formula, space group, case, functional, remark, result, measured
La₃Sn, #221, "(111) surface, 5.8 Å thick layer", PBE, -, electron work function 2.99 eV, -
ZrTiNbN₃, #44, "(010) surface, 8.8 Å thick layer", PBE, -, electron work function 2.70 eV, -
ThCr2Si2-type KNi₂Se₂, -, "neutral nickel vacancy defect, relative to the pure elements, supercell of 25 atoms", LDA, doubtful: it includes the strain energy of another functional's geometry, defect formation energy 0.15 eV, -
TiMoN, #109, "(110) surface, 7.4 Å thick layer", r2SCAN+rVV10, -, DOS within ~0.2 eV of EF 0.779 states/eV per atom, -
ZrPtS2Se2, Pm, "sheet, 1 layer", MACE-MPA-0+D3(BJ) (machine-learned potential), -, ΔHf -0.74 eV per atom, -
GeP (germanium phosphide), -, ultrathin sheet, PBEsol, -, ionization potential (IP) 5.56 eV, -
TiPd₂Te₄Se₂, #156, "ultrathin sheet, 2L", PBE+D3(BJ), -, average nearest-neighbor distance ⟨dNN⟩ 2.652 angstrom; thickness d from the bottommost to the topmost atom 29.82 angstrom; mean spacing of neighbouring layers 16.15 angstrom, -
LaTaO4, C2/c, "(010) surface, 17.1 Å film", PBEsol, -, E_surf 1.17 J m-2, -
Cu₂Al₃, #164, with +1.6% equibiaxial strain applied parallel to (0001), PBE, -, unit-cell edge length a 4.209 angstrom; unit-cell parameter c 5.002 angstrom, "unstrained Cu2Al3 (τ3, P-3m1): a = 4.106, c = 5.094 Å"
SnTiSe4, -, sheet, PBE, -, unit-cell edge length a 3.635 angstrom; b 6.640 angstrom; average nearest-neighbor distance ⟨dNN⟩ 2.614 angstrom; thickness d from the bottommost to the topmost atom 3.159 angstrom; average distance between Sn and its 6 nearest neighbours 2.736 angstrom, -
ordered HfS₁.₅Se₀.₅, #8, -, LDA, -, directionally averaged hole effective mass (harmonic mean) 0.283 m0, -
MoPt2-type VNi₂, -, "(100) surface, 3.7 Å thick layer", PBEsol, -, DOS within ~0.2 eV of EF 1.533 states/eV per atom, -
ordered Sn₀.₁₂₅Ge₀.₂₅Si₀.₆₂₅, #160, -, PBE+rVV10L, -, theoretical occupied-unoccupied gap 0.062 eV, -
TiPtSi₂, #6, "neutral silicon vacancy defect (site 1 of 8), relative to the pure elements, supercell of 32 atoms", PBEsol, -, defect formation energy 2.11 eV, -
Hf₂S (dihafnium sulfide), #194, "(10-10) surface, 8.7 Å thick layer", PET-OMAD-S (machine-learned potential), -, E_surf 1.97 J m-2, -
ordered Sc₀.₅In₀.₅N, #166, "(11-20) surface, 14.8 Å thick layer", r2SCAN+D3(BJ), -, conduction band minimum below the vacuum level 3.47 eV, -
Hf₄ZnSn, #12, -, PET-OMat-S (machine-learned potential), without LO-TO splitting, highest phonon wavenumber at q = 0 (without LO–TO splitting) 165 1/cm, -
MnCoO2, P-3m1, -, r2SCAN, -, DOS within ~0.4 eV of EF 0.689 states/eV per atom; spin polarization ratio near the Fermi energy 31.83 %; highest spin moment of any atom 3.450 Bohr magnetons, -
cubic aluminum nitride, #216, "(110) surface, 7.7 Å thick layer", HSE06@PBE, -, theoretical lowest direct bandgap 3.987 eV, "AlN (F-43m): smallest direct gap = 5.93 eV (film, spectroscopic ellipsometry)"
ordered Al₁.₅Ga₀.₅PN, #36, -, PBE, -, ΔHf -0.70 eV per atom, -
Mg₂AsBr, #160, "neutral bromine vacancy defect, 28 atoms per supercell", PBEsol, -, net spin magnetization integrated over the cell 0.992 Bohr magnetons; highest spin moment of any atom 0.030 Bohr magnetons, -
La₂SSe₂, #187, "neutral lanthanum vacancy defect (3-fold site), relative to the pure elements, supercell of 35 atoms", MACE-MPA-0 (machine-learned potential), -, defect formation energy 5.22 eV, -
Co (cobalt), #225, "(001) surface, 10.4 Å thick layer", PBEsol, -, DOS within ~0.2 eV of EF 1.131 states/eV per atom; spin polarization ratio near the Fermi energy -74.41 %; highest spin moment of any atom 1.879 Bohr magnetons, -
Sc₃NTe₃, #189, -, PBE+D2, -, DOS within ~0.4 eV of EF 0.156 states/eV per atom, -